Computed values

With GLLB-SC, we obtain for wurtzite ZnTe (P63mc) (+1% uniaxial strain along [11-20]) a theoretical bandgap energy of 1.85 eV. As measured, ZnTe (P63mc) has a band gap of 2.3 eV (nanostructure, micro-photoluminescence of single nanowires at room temperature).
With DFT-LDA, we obtain for Ge2 H2 S3 (R-3) (at 1.5 GPa) a theoretical direct band gap of 2.194 eV.
Calculations on Cu1 In6 Sb2 (P-62m) with SG4 yield an atomic volume of 24.4 A^3/atom.
With r2SCAN meta-GGA, we obtain for F6 Sb1 Tl1 (R-3) an E<sub>f</sub> of -2.47 eV per atom.
Calculations on S2 Ta1 Te2 W1 (P3m1) (-2.4% biaxial strain in the (0001) plane) with HSE06+D3(BJ) yield a theoretical bandgap energy of 0.00 eV.
With DFT (PBEsol), we obtain for Ag1 Cr1 F5 (Immm) (no spin) an atomic volume of 14.5 A^3/atom.
With DFT (PBEsol), we obtain for Cu3 Ti2 (P4/nmm) (+1.2% biaxial strain in the (001) plane) a total magnetic moment per atom of 0.06 μB/atom.
Calculations on Al1 Co7 (Fm-3m) (+0.8% biaxial strain in the (001) plane) with r2SCAN meta-GGA yield a crystal density of 8.193 g/cm³, a mean NN distance of 2.498 Å, a min. Co–1NN distance of 2.498 Å, a longest Co bond length in the first coordination shell of 2.524 Å and a perpendicular strain ε<sub>⊥</sub> along the (001) normal of -1.313 %.
Calculations on BaGeAs2O8 (C2/m) (-1.6% biaxial strain in the (001) plane) with r2SCAN meta-GGA yield a theoretical bandgap energy of 3.85 eV.
Calculations on C<sub>4</sub>H<sub>8</sub>N<sub>2</sub>O<sub>2</sub>Se (P-1) with HISS+SOC yield a theoretical direct band gap of 3.856 eV.
Calculations on Cu3 Se2 Tl1 (C2/m) (+3% biaxial strain in the (001) plane) with r²SCAN50 yield a theoretical bandgap energy of 3.37 eV.
Calculations on B1 Pt6 Sc2 (Fm-3m) with DFT-LDA (remark: doubtful: it includes the strain energy of another functional's geometry) yield an E<sub>f</sub> of -0.98 eV per atom.
Calculations on Na2 Se4 Sn1 Zn1 (I-42m) with AM05 yield a hole eff. mass (directional harmonic avg.) of 0.601 m_0.
Calculations on Al1 Co2 Ge1 (Fm-3m) with BEEF-vdW yield a mean density of states in a window of roughly ±0.2 eV centred on E<sub>F</sub> of 0.352 states/eV per atom, an average Fermi velocity of 5.446 10⁵ m/s, a spin polarization ratio near the Fermi energy of 47.31 %, a Hill shear modulus of 78.88 GPa, a polycrystalline Young's modulus (Hill) of 204.7 GPa and a C11 of 249.7 GPa.
With DFT (PBEsol), we obtain for Cd1 Hg1 Mg4 Te6 (P1) an E<sub>f</sub> of -0.63 eV per atom.
Calculations on TaRh2Al5 (Cm) with PET-OMAD-S (machine-learned potential) (remark: without LO-TO splitting) yield a highest optical phonon frequency at Γ of 394 cm-1.
Calculations on C<sub>6</sub>H<sub>11</sub>I<sub>3</sub>N<sub>2</sub>O (P2<sub>1</sub>/c) with HSE06 hybrid DFT yield a theoretical bandgap energy of 3.09 eV.
Calculations on Ca1 Mn2 O3 (Cmmm) (on the lattice of CaCu2O3) with r2SCAN meta-GGA yield a total magnetic moment per atom of 1.21 μB/atom.
Calculations on Co4 P1 Si3 Y2 (P4mm) (spins alternating (001) planes) with HSE06 hybrid DFT yield a mean density of states in a window of roughly ±0.2 eV centred on E<sub>F</sub> of 0.239 states/eV per atom, a spin polarization ratio near the Fermi energy of 21.46 %, a largest atomic spin magnetic moment of 0.865 μ_B and an energy difference ΔE relative to the calculation started from ferromagnetic (FM) order of 0.00 meV per Co atom.
With r²SCAN+rVV10, we obtain for Hf1 Te4 Ti1 (Imma) (remark: doubtful: it includes the strain energy of another functional's geometry) an E<sub>f</sub> of -0.87 eV per atom.
Calculations on F6 N1 O2 Pd1 (Cmmm) with SOGGA yield a total magnetic moment per atom of 0.10 μB/atom.
Calculations on Ni3 O4 Sr1 (Cmmm) with r2SCAN meta-GGA yield an atomic volume of 13.0 A^3/atom.
With r²SCAN-L, we obtain for SrAlBr6 (Fm-3m) a theoretical bandgap energy of 0.00 eV.
Calculations on Cd2 In3 Mn1 Zn1 (C2/m) with r²SCAN+rVV10 (remark: doubtful) yield a mean density of states in a window of roughly ±0.2 eV centred on E<sub>F</sub> of 0.375 states/eV per atom.
Calculations on F5 In1 Mg1 (C2/c) with HSE06 hybrid DFT yield a theoretical direct band gap of 6.986 eV.
Calculations on C1 S2 (P6<sub>3</sub>/mmc) (at 1.5 GPa) with r²SCAN+D3(BJ) yield a crystal density of 3.177 g/cm³, a mean NN distance of 2.128 Å and a minimum pair distance r<sub>min</sub> around C sites of 2.128 Å. When C1 S2 (Cmce) at ambient pressure is measured, the density is 1.554 g/cm³.
Calculations on ErZnSn (P63/mmc) with DFT (PBEsol) yield a mean density of states in a window of roughly ±0.2 eV centred on E<sub>F</sub> of 2.520 states/eV per atom, a spin polarization ratio near the Fermi energy of -85.87 % and a largest atomic spin magnetic moment of 2.433 μ_B.
With HSE06 hybrid DFT, we obtain for As2 Ca1 Cu4 (P4<sub>2</sub>/mnm) (remark: doubtful: it includes the strain energy of another functional's geometry) an E<sub>f</sub> of -0.47 eV per atom.
Calculations on Al5 In1 Rb4 (Imm2) (+2% biaxial strain in the (001) plane) with r2SCAN meta-GGA yield a length of lattice vector a of 6.539 Å, a lattice parameter b of 16.20 Å, a lattice parameter c of 6.510 Å, a crystal density of 2.850 g/cm³, a mean NN distance of 3.076 Å and a min. In–1NN distance of 2.719 Å.
With r²SCAN+D3(BJ), we obtain for C<sub>11</sub>H<sub>7</sub>AuIN (P-1) (at 8 GPa) an atomic volume of 9.6 A^3/atom. Experimentally, C11H7AuIN (P-1) at ambient pressure has a volume of 13.35 Å³/atom (296 K, diffraction).
With DFT (PBEsol), we obtain for chalcopyrite MgSiAs2 (I-42d) an E<sub>f</sub> of -0.28 eV per atom.
Calculations on Cd2 La5 Sn1 (I4/mcm) (-1.2% biaxial strain in the (001) plane) with HSE06 hybrid DFT yield a theoretical bandgap energy of 0.00 eV.